{"formula": "Mn2FePtCo2", "sg": "P4mm, No. 99", "xc": "MACE-MPA-0 (machine-learned potential)", "polycrystalline shear modulus in the Voigt-Reuss-Hill approximation [GPa]": 68.78, "isotropic Young's modulus in the Voigt–Reuss–Hill (VRH) scheme [GPa]": 183.2, "single-crystal elastic constant C11 [GPa]": 233.3, "single-crystal elastic constant C12 [GPa]": 134.8, "single-crystal elastic constant C13 [GPa]": 172.1, "single-crystal elastic constant C33 [GPa]": 216.1}
{"formula": "CoNi4Ag3", "sg": "Cmmm, No. 65", "xc": "r²SCAN+rVV10", "remark": "doubtful: it includes the strain energy of another functional's geometry", "E_f [eV per atom]": 0.3}
{"formula": "ilmenite-type CaSnO3", "xc": "M08-SO", "computed Eg [eV]": 7.4, "experiment": "band gap = 4.4 eV (powder, optical absorption)"}
{"formula": "CaNiO2", "sg": "P4/mmm, No. 123", "xc": "r2SCAN", "E_f [eV per atom]": -2.0}
{"formula": "PtCu3", "sg": "Pmm2", "case": "-3% uniaxial strain along [010], other dimensions held", "xc": "r2SCAN", "mean density of states in a window of roughly ±0.2 eV centred on EF [states/eV per atom]": 0.308, "average Fermi velocity [10⁵ m/s]": 6.668, "E(ε) − E(0) [meV per atom]": 12.45, "applied uniaxial stress (σ > 0 for tension) [GPa]": -10.33}
{"formula": "Ca3AsBrCl2", "sg": "P4/mmm", "case": "on the lattice of Ca3PBrCl2", "xc": "BLYP", "single-crystal elastic constant C33 [GPa]": 92.75, "single-crystal elastic constant C44 [GPa]": 19.01, "ν (Hill average)": 0.240, "longitudinal sound velocity vl (polycrystalline) [km s⁻¹]": 5.003, "vt (polycrystal) [km s⁻¹]": 2.926, "ΘD (elastic) [K]": 315.0}
{"formula": "CdHgZn2Te4", "sg": "Pm", "xc": "r2SCAN", "polycrystalline shear modulus in the Voigt-Reuss-Hill approximation [GPa]": 18.95, "isotropic Young's modulus in the Voigt–Reuss–Hill (VRH) scheme [GPa]": 49.78, "ν (Hill average)": 0.313, "longitudinal sound velocity vl (polycrystalline) [km s⁻¹]": 3.333, "vt (polycrystal) [km s⁻¹]": 1.738}
{"formula": "Cs2PdZnBr6", "sg": "I4/mmm, No. 139", "xc": "PET-MAD-S 1.6 (machine-learned potential)", "softest optical mode frequency at q = 0 (negative if unstable) [cm⁻¹]": -45.93}
{"formula": "Fr2P3", "sg": "Fmmm, No. 69", "xc": "TM", "computed Eg [eV]": 0.8}
{"formula": "BaTa2Se2S4", "sg": "Cm, No. 8", "xc": "GW (G₀W₀@PBEsol)", "computed Eg (direct) [eV]": 2.073}
{"formula": "TiMo2Si3C6", "sg": "P3m1, No. 156", "xc": "r2SCAN", "V/N [Å³ per atom]": 12}
{"formula": "NbMoCo8Al2", "sg": "P3m1, No. 156", "xc": "SevenNet-l3i5 (machine-learned potential)", "E_f [eV per atom]": -0.2}
{"formula": "Ba2FeH6", "sg": "Fm-3m, No. 225", "xc": "PET-OMat-S (machine-learned potential)", "polycrystalline shear modulus in the Voigt-Reuss-Hill approximation [GPa]": 21.61, "isotropic Young's modulus in the Voigt–Reuss–Hill (VRH) scheme [GPa]": 55.20, "single-crystal elastic constant C11 [GPa]": 78.44, "single-crystal elastic constant C12 [GPa]": 22.64, "single-crystal elastic constant C44 [GPa]": 18.21, "ν (Hill average)": 0.277}
{"formula": "tetragonal rutile SnO2", "case": "+2.25% shear strain between [110] and [001]", "xc": "HSE06", "remark": "doubtful: two programs disagree under PBEsol", "computed Eg [eV]": 2.9, "experiment": "unstrained SnO2 (tetragonal, P42/mnm): band gap = 3.6 eV"}
{"formula": "Ni2AuAgSb4", "sg": "P2/m", "xc": "PBEsol", "mean density of states in a window of roughly ±0.2 eV centred on EF [states/eV per atom]": 0.375, "polycrystalline shear modulus in the Voigt-Reuss-Hill approximation [GPa]": 31.22, "isotropic Young's modulus in the Voigt–Reuss–Hill (VRH) scheme [GPa]": 85.06, "ν (Hill average)": 0.362, "longitudinal sound velocity vl (polycrystalline) [km s⁻¹]": 3.905, "vt (polycrystal) [km s⁻¹]": 1.816}
{"formula": "Nb4W3Mo2", "sg": "P-3m1, No. 164", "xc": "r²SCAN+SOC", "mean density of states in a window of roughly ±0.2 eV centred on EF [states/eV per atom]": 0.553}
{"formula": "C10H10Cl2HgN6O2", "sg": "P-1, No. 2", "case": "at 3 GPa", "xc": "HSE06+D3(BJ)", "V/N [Å³ per atom]": 10, "experiment": "C10H10Cl2HgN6O2 (P-1) at ambient pressure: volume = 11.54 Å³/atom (298 K, diffraction)"}
{"formula": "Y2SnTe4", "sg": "Cm, No. 8", "xc": "PET-OMat-S (machine-learned potential)", "V/N [Å³ per atom]": 35}
{"formula": "Pt2NiAgCo8", "sg": "P2/m, No. 10", "case": "on the lattice of Pt2NiAgCu8", "xc": "PBEsol", "net spin moment [Bohr magnetons per atom]": 1.3}
{"formula": "MgHf4N5", "sg": "I4/m, No. 87", "case": "+1.5% uniaxial strain along [001]", "xc": "MS0", "mean density of states in a window of roughly ±0.2 eV centred on EF [states/eV per atom]": 0.204}
{"formula": "Mo4Cu3", "sg": "Fmmm, No. 69", "xc": "MACE-MPA-0 (machine-learned potential)", "polycrystalline shear modulus in the Voigt-Reuss-Hill approximation [GPa]": 54.21, "isotropic Young's modulus in the Voigt–Reuss–Hill (VRH) scheme [GPa]": 149.4, "ν (Hill average)": 0.378, "longitudinal sound velocity vl (polycrystalline) [km s⁻¹]": 5.391, "vt (polycrystal) [km s⁻¹]": 2.386, "ΘD (elastic) [K]": 330.2}
{"formula": "Ti2RuNi2Si5", "sg": "I4mm, No. 107", "case": "I4mm order with 56% unlike pairs", "xc": "PBEsol", "mean density of states in a window of roughly ±0.4 eV centred on EF [states/eV per atom]": 0.491, "energy relative to the ordered P4/mmm structure [meV per atom]": 10.62}
{"formula": "NbRu3O8", "sg": "C2/m, No. 12", "case": "at 10 GPa", "xc": "PET-MAD-S 1.6 (machine-learned potential)", "V/N [Å³ per atom]": 10}
{"formula": "double perovskite Sr2AlNbO6", "case": "+1.5% biaxial strain in the (001) plane", "xc": "HSE06", "density ρ [g/cm^3]": 5.434, "mean nearest-neighbour distance [Å]": 2.093, "distance from oxygen to the closest atom in its first coordination shell [Å]": 1.882, "maximum distance from O to its first-shell neighbors [Å]": 1.989, "strain along the (001) plane normal [%]": -1.068}